{"compound": "Ga3P2As", "space_group": "P3m1", "method": "PBEsol", "lowest optical phonon at the zone centre (negative if imaginary) [cm⁻¹]": 60.22}
{"compound": "Ge3Sb4", "space_group": "P63/m, hexagonal", "method": "PET-OMat-S (machine-learned potential)", "lowest optical phonon at the zone centre (negative if imaginary) [cm⁻¹]": 20.97}
{"compound": "TaAg", "space_group": "Cmmm", "method": "PBE", "lowest optical phonon at the zone centre (negative if imaginary) [cm⁻¹]": -32.28}
{"compound": "Al2Se2Te", "space_group": "R-3m, rhombohedral", "method": "PBE+D3", "lowest optical phonon at the zone centre (negative if imaginary) [cm⁻¹]": -40.96}
{"compound": "Fe3Pd2", "space_group": "P4/mmm, tetragonal", "method": "SevenNet-l3i5 (machine-learned potential)", "lowest optical phonon at the zone centre (negative if imaginary) [cm⁻¹]": 39.69}
{"compound": "Zr3Sn3N8", "space_group": "R3, rhombohedral", "method": "PET-OMat-S (machine-learned potential)", "lowest optical phonon at the zone centre (negative if imaginary) [cm⁻¹]": 78.85}
{"compound": "wurtzite MgO", "space_group": "P63mc", "system": "+2% biaxial strain in the (11-20) plane", "method": "PBEsol", "lowest optical phonon at the zone centre (negative if imaginary) [cm⁻¹]": 178.0, "mean electronic relative permittivity": 3.028, "measured": "unstrained MgO (rocksalt, Fm-3m): electronic permittivity = 2.95 (single crystal, 295 K, infrared reflectance)"}
{"compound": "ScTaPd2Pb2", "space_group": "R3m, rhombohedral", "method": "PET-OMat-S (machine-learned potential)", "lowest optical phonon at the zone centre (negative if imaginary) [cm⁻¹]": 59.47}
{"compound": "ordered HgSe0.5Te0.5", "space_group": "P-4m2, tetragonal", "system": "[001] axis strained uniaxially by -3%", "method": "MACE-MPA-0 (machine-learned potential)", "lowest optical phonon at the zone centre (negative if imaginary) [cm⁻¹]": 20.04}
{"compound": "TiNbRu2", "space_group": "Fm-3m, cubic", "system": "5 GPa", "method": "PBE", "lowest optical phonon at the zone centre (negative if imaginary) [cm⁻¹]": 186.0}
{"compound": "ZrPCl", "space_group": "P3m1", "system": "-1.2% biaxial strain in the (0001) plane", "method": "PBE+D3(BJ)", "lowest optical phonon at the zone centre (negative if imaginary) [cm⁻¹]": 136.0}
{"compound": "ordered CdS0.5Te0.5", "space_group": "P-4m2, tetragonal", "system": "ε_biax = +0.5% in the (110) plane", "method": "PET-OMat-S (machine-learned potential)", "lowest optical phonon at the zone centre (negative if imaginary) [cm⁻¹]": 41.96}
{"compound": "ZnGeN2", "space_group": "R3m", "system": "+1.6% biaxial strain in the (0001) plane, other dimensions held", "method": "PBE", "lowest optical phonon at the zone centre (negative if imaginary) [cm⁻¹]": 120.6}
{"compound": "Ge2Si", "space_group": "C2/m, monoclinic", "method": "GFN1-xTB (tight binding)", "lowest optical phonon at the zone centre (negative if imaginary) [cm⁻¹]": 71.60}
{"compound": "LuYAl2O6", "space_group": "Fm-3m, cubic", "method": "MACE-MPA-0 (machine-learned potential)", "lowest optical phonon at the zone centre (negative if imaginary) [cm⁻¹]": -300.6}
{"compound": "Mg2Br3I", "space_group": "P3m1", "method": "PBE+D3(BJ)", "lowest optical phonon at the zone centre (negative if imaginary) [cm⁻¹]": 24.13, "mean electronic relative permittivity": 3.700}